Calculated properties

1. CeCd3P3 [P63/mmc]: r2SCAN volume per atom 24.1 A^3/atom
2. Ba4Sr4Ca5 [I4/m]: r2SCAN volume per atom 54.2 A^3/atom
3. BaSrHfZrO6 [P21]: r2SCAN volume per atom 14.3 A^3/atom
4. V4GeSiN2 [P-6m2]: r2SCAN volume per atom 11.6 A^3/atom
5. Zr4Au2In5 [P2/m]: r2SCAN volume per atom 21.4 A^3/atom
6. AgZn2Ga8 [P-1]: r2SCAN volume per atom 17.6 A^3/atom
7. Ba2CaGa2O6 [I4/mmm]: r2SCAN volume per atom 14.1 A^3/atom
8. AgIrBr2F4 [P-1]: r2SCAN volume per atom 18.2 A^3/atom
9. Rb2CaCdSb2 [Ibam]: r2SCAN+rVV10 volume per atom 36.7 A^3/atom
10. La8PtP3Te4 [R-3m]: r2SCAN+rVV10 volume per atom 30.7 A^3/atom
11. Pa(SO4)2F [P-3m1]: r2SCAN volume per atom 12.2 A^3/atom
12. ScGe2 [Cmcm]: r2SCAN volume per atom 18.4 A^3/atom
13. AgMnSeF2 [P4/mmm]: r2SCAN volume per atom 16.4 A^3/atom
14. Sr2EuMoO6 [P21/c]: r2SCAN volume per atom 14.4 A^3/atom
15. ScHfInAl [P4mm]: r2SCAN volume per atom 20.3 A^3/atom
16. ZrI2Cl [Amm2]: r2SCAN+rVV10 volume per atom 36.0 A^3/atom
17. Pt5Sb [Cmmm]: r2SCAN volume per atom 16.1 A^3/atom
18. C2H3N3OS [P-1]: r2SCAN+rVV10 volume per atom 10.6 A^3/atom [measured: volume 11.48 Å³/atom (296 K, diffraction)]
19. Ni2Rh6Ga [C2/c]: r2SCAN volume per atom 13.2 A^3/atom
20. ordered Ba0.5Sr0.5B6 [Fm-3m]: r2SCAN volume per atom 10.8 A^3/atom
21. Rb3LiCu2Br8 [P-3m1]: r2SCAN+rVV10 volume per atom 30.8 A^3/atom
22. K2CoBr5 [I4mm]: r2SCAN+U+rVV10 volume per atom 31.7 A^3/atom
23. Ba3Pt2Sn4 [C2/m]: r2SCAN volume per atom 30.9 A^3/atom
24. GdRu4B4 [I41/acd]: r2SCAN volume per atom 11.6 A^3/atom
25. Zr2CoRh [Pmn21]: r2SCAN volume per atom 17.3 A^3/atom
26. LaAgAl5 [P4/mmm]: r2SCAN volume per atom 20.4 A^3/atom
27. Y2In3 [Cmce]: r2SCAN volume per atom 26.9 A^3/atom
28. PdCu7 [Fm-3m]: r2SCAN volume per atom 12.0 A^3/atom
29. Sc2SeSBr2 [Pmm2]: r2SCAN+rVV10 volume per atom 25.9 A^3/atom
30. ZrHTeCl [R3m]: r2SCAN+rVV10 volume per atom 20.1 A^3/atom
31. Sr2(CO3)2Cl [C2/m]: r2SCAN volume per atom 14.4 A^3/atom
32. Y3Ag2Ga [P4/mmm]: r2SCAN volume per atom 23.5 A^3/atom